DFT results

When CdCuAgSiTe4 (space group I-4, no. 82) is calculated with r2SCAN, the bulk modulus is 49 GPa.
When Ta2AsS10 (space group P21212) is calculated with r²SCAN+D4, the bulk modulus is 15 GPa.
We ran r2SCAN on InSc3S6 (space group R3, no. 146) and found that its bulk modulus is 86 GPa.
When InZr3C4 (space group Pm-3m, no. 221) is calculated with r2SCAN, the bulk modulus is 206 GPa.
We ran r2SCAN on IrBa2O5 (space group Pnma, no. 62) and found that its bulk modulus is 90 GPa.
When MAB phase Mn2AlB2 (space group Cmmm) is calculated with r2SCAN, the bulk modulus is 138 GPa.
When TiScN2 (space group R-3m, no. 166) is calculated with PBEsol, the bulk modulus is 257 GPa.
We ran r2SCAN on MnLaSbO6 (space group P-31c, no. 163) and found that its bulk modulus is 152 GPa.
We ran r2SCAN on Zr4HfC4 (space group P-1, no. 2) and found that its bulk modulus is 189 GPa.
When Er4GeTe3 (space group Cmmm, no. 65) is calculated with r2SCAN, the bulk modulus is 68 GPa.
When Ti2BaO5 (space group C2, no. 5) is calculated with r2SCAN, the bulk modulus is 132 GPa.
When Hf2TiO6 (space group P42/mnm) is calculated with r²SCAN+rVV10, the bulk modulus is 234 GPa.
We ran r2SCAN on CuCaAs2 (space group Pnma, no. 62) and found that its bulk modulus is 62 GPa.
When Al4Ag3 (space group R-3m, no. 166) is calculated with r²SCAN+D4, the bulk modulus is 105 GPa.
We ran r2SCAN on Al2NbTi3C2 (space group P3m1, no. 156) and found that its bulk modulus is 157 GPa.
We ran r2SCAN on Pd6BeSb2 (space group P-62m) and found that its bulk modulus is 151 GPa.
When Ni2ZnO4 (space group I41/a, no. 88) is calculated with r²SCAN+U, the bulk modulus is 190 GPa.
When IrFe2 (space group I4/mmm, no. 139) is calculated with r2SCAN, the bulk modulus is 221 GPa.
We ran r2SCAN on Hg2Mg3Se5 (space group I-4m2, no. 119) and found that its bulk modulus is 50 GPa.
When ScMoO4 (space group P-1) is calculated with r2SCAN, the bulk modulus is 179 GPa.
We ran r²SCAN+U on CeNiB2O6 (space group R-3, no. 148) and found that its bulk modulus is 151 GPa.
When MnHf (space group Fd-3m, no. 227) is calculated with r2SCAN, the bulk modulus is 99 GPa.
In the lab, PbBiO2Cl (tetragonal Sillen X, I4/mmm) shows a bulk modulus of 56 GPa (powder, 300 K, high-pressure synchrotron XRD). When PbBiO2Cl (space group Cmcm) is calculated with r2SCAN, the bulk modulus is 52 GPa.
We ran r2SCAN on Ti3Hf2C4 (space group C2/m, no. 12) and found that its bulk modulus is 204 GPa.